At the HSE level, TaAlSr2O6 (#12) shows a cell volume per atom of 11.8 Å³ per atom. At the HSE level, CdCN2 (#122) (+0.75% isotropic strain within the (100) plane) shows a cell volume per atom of 17.1 Å³ per atom. As measured, unstrained CdCN2 (R-3m) has a volume of 13.10 Å³/atom (diffraction). According to GAM, Ag2GeSe2Te (#44) has a cell volume per atom of 30.8 Å³ per atom. At the r²SCAN level, AlCu6Zr (#123) shows a cell volume per atom of 13.4 Å³ per atom. At the r²SCAN level, WMoSi4 (#65) shows a cell volume per atom of 13.4 Å³ per atom. According to HISS+SOC, Hg4MgSTe4 (#119) (6 GPa) has a cell volume per atom of 29.1 Å³ per atom. According to HSE, Cu3Co2Pt (#187) has a cell volume per atom of 12.7 Å³ per atom. According to SOGGA, AlGa2Ni2 (#164) (+1% isotropic strain within the (0001) plane) has a cell volume per atom of 13.5 Å³ per atom. According to r²SCAN, YNiRh (P-6m2) has a cell volume per atom of 18.2 Å³ per atom. At the GGA-PBEsol level, AlLa3 (#139) shows a cell volume per atom of 28.7 Å³ per atom. At the r²SCAN level, GaYN2 (#160) shows a cell volume per atom of 14.7 Å³ per atom. According to GGA-PBEsol, MoVSi2 (#25) has a cell volume per atom of 13.7 Å³ per atom.